Computed values

crystal	space group	case	measured	method	theoretical lowest direct bandgap [eV]
ordered Mg0.5Hg0.5S	P-4m2	-3% axial strain along [001] at fixed cross-section	-	GW (G₀W₀@PBE)	2.069
cubic Mg2Ge	-	-	smallest direct gap 1.6 eV (fluorite, Γ15 to Γ1 transition, from optical spectra)	PW91	1.111
zinc-blende InP	F-43m	uniaxial strain ∥ [111]: -1%	unstrained InP (sphalerite, F-43m): band gap 1.3 eV	GW (G₀W₀@PBE)	1.172
In2AlAs3	I-4m2	-	-	PBE0	1.712
ordered In0.5Al0.5P	P-4m2	-	In0.5Al0.5P (alloy, F-43m): smallest direct gap 2.61 eV (film, 6e+17 carriers per cm³, p-type cladding layer in laser structure, photoreflectance)	GW (G₀W₀@PBEsol)	2.029
cubic CdS	F-43m	-	band gap 2.42 eV (sphalerite, 298 K)	PBE0	2.832
cubic K3Bi	Fm-3m	on the lattice of K3Sb	-	HSE06@PBE	0.993
SrAlGeH	P3m1	biaxially strained by +2% in the (0001) plane	-	HSE06@PBE	1.745
rutile SnO2	P42/mnm	initial structure: rutile	band gap 3.62 eV (300 K)	DFT-HSE06	2.359
GaAl2P2As	I-4m2	-	-	DFT-HSE06	2.518
CaCd2As2	P-3m1	-	-	DFT-PBE	0.206
InAlPAs	P3m1	biaxially strained by +2.4% in the (0001) plane	-	HSE06@PBE	1.740
NaNCO	R3m	-	-	PBE0@PBE	6.895
CaF2	Fm-3m	+0.5% uniaxial strain along [001]	unstrained CaF2 (Fm-3m): smallest direct gap 12.1 eV (far-UV reflectance)	GW (G₀W₀@PBE)	10.96
Sc2InN3	I4/mmm	biaxially strained by +0.75% in the (001) plane	-	PBE0	2.348
ordered In0.5Al0.5N	R3m	+3% (0001) biaxial strain, out-of-plane dimension fixed	In0.5Al0.5N (alloy, wurtzite, P63mc): optical gap 2.56 eV (film, sputtered on sapphire, degenerate n-type 10^20-10^21 cm-3, Burstein-Moss shifted)	DFT-PBE	0.751